DFT results

Q: What does PBE give for a two-dimensional crystal of WS2 in P6_3/mmc, hexagonal (4 ML)?
A: The electron affinity χ is 3.9 eV.
Measurements on WS2 (R3m) find an electron affinity of 3.62 eV (film, 1 layer, inverse photoemission with UPS).

Q: What does r2SCAN give for a neutral Al antisite on the Ru site (Al_Ru) in RuCoAl2 in P4/mmm, tetragonal (32-site supercell)?
A: The DOS near E_F (about ±0.4 eV) is 0.401 states/eV per atom.